At the DFT-PBE level, monoclinic ordered Cd0.75Zn0.25S0.25Se0.75 (space group Pm) (on the lattice of Mn3ZnSSe3) shows a mean nearest-neighbour (NN) spacing of 2.446 angstrom and a mean Cd-site bond distance (CN = 4) of 2.555 angstrom.
According to DFT-PBE, half-Heusler VFeSb has an E_f of -0.19 eV/atom.
At the MACE-MPA-0 (machine-learned potential) level, orthorhombic Hf2Mo2CN (space group Cmmm) (+3% biaxial strain in the (010) plane) shows a cell volume per atom of 14.6 Å³/atom.
According to PBEsol+D3, tetragonal Al2GaAs3 (space group I-4m2) has an electron band mass of 0.10 m₀.
According to DFT-PBE, rhombohedral BaHfO2 (space group R3m) has a mean Fermi velocity ⟨vF⟩ of 1.928 10⁵ m/s.
According to SevenNet-l3i5+D3(BJ) (machine-learned potential), tetradymite-type Sb2SeTe2 (space group R-3m) has a cell volume per atom of 29.6 Å³/atom. Experimentally, it has a volume of 30.32 Å³/atom (302 K, diffraction).
According to PET-OMat-S (machine-learned potential), tetragonal CoNi2Sn6 (space group I4/mmm) has a bulk modulus of 79 GPa.
According to DFT-PBE, trigonal ordered Sn0.75Ge0.25O2 (space group P3m1) has a directionally averaged hole effective mass (harmonic mean) of 3.295 m₀.
At the DFT (LDA) level, TiVCo2Si2 (space group P21/m) shows a minimum distance from Co to its nearest neighbors of 2.222 angstrom and a longest Co–X distance (X = first-shell neighbor) of 2.284 angstrom.
According to PBE+D3, cubic ordered Cd0.5Mg0.5Ga2O4 (space group F-43m) (+1% biaxial strain in the (001) plane) (remark: doubtful) has a directionally averaged hole effective mass (harmonic mean) of 1.043 m₀.
According to CHGNet 0.3.0 (machine-learned potential), a two-dimensional crystal of TaTe2 (+4.5% biaxial strain in its plane) has a lowest optical phonon frequency at Γ (imaginary shown as negative) of 65.90 cm⁻¹.
According to optB88-vdW, a two-dimensional crystal of BiSb3Se6 has an E_f of -0.22 eV/atom.
At the SevenNet-l3i5 (machine-learned potential) level, tetragonal Sr2HfRuO6 (space group P4/mmm) (+3% biaxial strain in the (110) plane) shows a cell volume per atom of 13.9 Å³/atom.
At the DFT-PBE level, orthorhombic TiGeSi (space group F222) (+0.5% biaxial strain in the (001) plane) shows a cell volume per atom of 15.3 Å³/atom.
According to DFT-PBEsol, hexagonal Sc2In (space group P63/mmc) (on the lattice of Y2In) has a mean nearest-neighbour (NN) spacing of 3.153 angstrom and an average distance from the Sc site to the atoms in its nearest-neighbour shell of 3.412 angstrom.
At the DFT (r2SCAN) level, orthorhombic CaYCr2O6 (space group Pmn21) shows a net magnetization of 0.50 μB per atom.